{"formula": "TaInF6", "sg": "Fm-3m", "xc": "r2SCAN meta-GGA", "theoretical smallest direct gap [eV]": 4.105}
{"formula": "BSb", "sg": "P42/mnm", "xc": "GLLB-SC", "theoretical smallest direct gap [eV]": 1.142}
{"formula": "Ba2Mg2As2O", "sg": "P6_3/mmc", "case": "keeping the Ba2Mg2Sb2O lattice", "xc": "r2SCAN meta-GGA", "theoretical smallest direct gap [eV]": 1.423}
{"formula": "BaPbBO3Br", "sg": "P3", "case": "(0001) plane strained biaxially by +1.2%", "xc": "r2SCAN-L", "theoretical smallest direct gap [eV]": 4.173}
{"formula": "AlInGa2N3As", "sg": "Cm", "xc": "HSE06 hybrid DFT", "theoretical smallest direct gap [eV]": 0.970}
{"formula": "2H-molybdenum(IV) telluride", "sg": "P6_3/mmc", "case": "uniaxial [1-100] strain of +1.5%", "xc": "optB86b-vdW", "theoretical smallest direct gap [eV]": 0.957, "lab value": "unstrained MoTe2 (P63/mmc): smallest direct gap = 1.06 eV (spectroscopic ellipsometry)"}
{"formula": "Au3TaTe4", "sg": "P-43m", "xc": "GW (G₀W₀@r2SCAN)", "theoretical smallest direct gap [eV]": 1.928}
{"formula": "Rb2CAs2", "sg": "C2/m", "xc": "rSCAN", "theoretical smallest direct gap [eV]": 1.773}
{"formula": "ordered PbSe0.8Te0.2", "sg": "R-3m", "xc": "HISS", "theoretical smallest direct gap [eV]": 0.950}
{"formula": "CaZnOTe", "sg": "P6_3mc", "case": "keeping the SrZnOTe lattice", "xc": "GW (G₀W₀@r2SCAN)", "theoretical smallest direct gap [eV]": 2.813}
{"formula": "chalcopyrite silver gallium disulfide", "case": "uniaxially strained by +2.4% along [110], zero transverse strain", "xc": "HSE06 hybrid DFT", "theoretical smallest direct gap [eV]": 2.176, "energy relative to the unstrained cell [meV/atom]": 3.908, "uniaxial stress, positive in tension [GPa]": 2.344, "lab value": "unstrained AgGaS2 (I-42d): band gap = 2.7 eV (77 K, photoluminescence excitation)"}
{"formula": "ordered Hf0.2Zr0.8S0.6Se1.4", "sg": "P3m1", "case": "uniaxial [11-20] strain of +1%", "xc": "r2SCAN+rVV10", "theoretical smallest direct gap [eV]": 1.119}
{"formula": "Li2TeIBr5", "sg": "Cm", "case": "uniaxial [100] strain of +1%", "xc": "ωB97X", "theoretical smallest direct gap [eV]": 6.707}
{"formula": "Sn3P4", "sg": "P-43m", "case": "keeping the Ge3P4 lattice", "xc": "r2SCAN meta-GGA", "theoretical smallest direct gap [eV]": 0.664}
{"formula": "SrSnF6", "sg": "Fm-3m", "xc": "DD-RSH-CAM", "theoretical smallest direct gap [eV]": 13.62}
{"formula": "CaY2SnO6", "sg": "R3", "case": "+4.5% biaxial strain in the (10-10) plane", "xc": "DFT-LDA", "theoretical smallest direct gap [eV]": 3.169}
{"formula": "NaCaCdSb", "sg": "F-43m", "case": "keeping the NaCaCdBi lattice", "xc": "HSEsol", "theoretical smallest direct gap [eV]": 0.263}
{"formula": "Cs2NaInBr4", "sg": "P2/m", "xc": "TPSSh", "theoretical smallest direct gap [eV]": 3.834}
{"formula": "SICl", "sg": "P1", "xc": "rVV10", "remark": "doubtful: it relaxed to a cell whose proportions differ from the given one's by over 8%", "theoretical smallest direct gap [eV]": 0.993}
{"formula": "magnesium aluminium oxide spinel", "case": "uniaxially strained by -4.5% along [111], zero transverse strain", "xc": "MGGAC", "theoretical smallest direct gap [eV]": 6.819}
{"formula": "AsOF", "sg": "P-1", "xc": "DD-RSH-CAM", "theoretical smallest direct gap [eV]": 6.608}
{"formula": "ordered Sc0.5In0.5N", "sg": "R3m", "xc": "DFT-LDA", "theoretical smallest direct gap [eV]": 1.585}
{"formula": "WMo3Se8", "sg": "P-6m2", "case": "-0.75% uniaxial strain along [11-20]", "xc": "vdW-DF-cx", "theoretical smallest direct gap [eV]": 1.356}
{"formula": "ordered In0.5Ga0.5BN2", "sg": "Amm2", "case": "uniaxial [010] strain of +3.6%", "xc": "DD-RSH-CAM", "theoretical smallest direct gap [eV]": 3.406}